Computed values

crystal & space group & case & functional & remark & V/N [A^3/atom] & expt. \\
\hline
A15 AlV₃ & - & - & HSE12s & doubtful & 13.6 & - \\
Al₂Ga₂N₃P & P3m1, trigonal & ε_biax = -0.8% in the (0001) plane & rev-vdW-DF2 & - & 12.8 & - \\
GaAl2P3 & Imm2 & +1% biaxial strain in the (001) plane & GFN1-xTB (tight binding) & - & 22.0 & - \\
InGaB2N4 & I-42m & +0.8% uniaxial strain along [001] & DFT (PBEsol) & - & 9.1 & - \\
δ-AuSn & P63/mmc & - & HSE06 hybrid DFT & - & 23.0 & volume = 22.35 Å³/atom (diffraction) \\
S₂ScY & P4/mmm, tetragonal & - & mBEEF & - & 19.7 & - \\
AlBIn₂P₄ & I-42m, tetragonal & - & PET-MAD-S 1.6 (machine-learned potential) & - & 20.2 & - \\
AgI₄In & I-4, tetragonal & 3 GPa & DFT (PBEsol) & - & 33.4 & - \\
LuCu4Ga & Cmmm & - & DFT (PBEsol) & - & 14.4 & - \\
Cd₃MgSTe₃ & Pm, monoclinic & - & r2SCAN meta-GGA & - & 32.1 & - \\
Sr2AuBi & Fm-3m & - & PET-OMAD-S (machine-learned potential) & - & 30.2 & - \\
Al₂RhTi & P4/mmm, tetragonal & - & r2SCAN meta-GGA & - & 14.7 & - \\
AlAs₂Ga₃Sb₂ & Cmm2, orthorhombic & - & PET-OMAD-S (machine-learned potential) & - & 25.6 & - \\
CaO₆SrZr₂ & Pmc2₁, orthorhombic & - & HSE06 hybrid DFT & - & 13.3 & - \\
Ga₂In₃P₅ & Imm2, orthorhombic & - & r2SCAN meta-GGA & - & 23.4 & - \\
AlNaSe₂ & R3m, rhombohedral & - & r²SCAN-L & - & 21.2 & AlNaSe2 (C2/c): volume = 24.88 Å³/atom (diffraction) \\
As₂BeP₂Pb₂Zn & P1, triclinic & - & DFT (PBEsol) & - & 23.2 & - \\
Te₃Ti & P2₁/m, monoclinic & - & BEEF-vdW & - & 28.9 & - \\
Al₂In₂NP₃ & Pmm2, orthorhombic & ε_[010] = +1.5%, uniaxial & DFT (PBEsol) & - & 19.9 & - \\
ZrTa2Mo6 & P-31m & - & HSE12s+SOC & - & 16.5 & - \\
Ga2Al2P3Sb & Cmm2 & - & PET-OMAD-S (machine-learned potential) & - & 22.2 & - \\
CGeSi₆ & P3m1, trigonal & - & BEEF-vdW & - & 18.2 & - \\
K₄SSe & P4/mmm, tetragonal & - & MS-B86bl & - & 38.4 & - \\
AlGa₃Te₆ & P1, triclinic & - & PET-OMAD-S (machine-learned potential) & - & 30.7 & - \\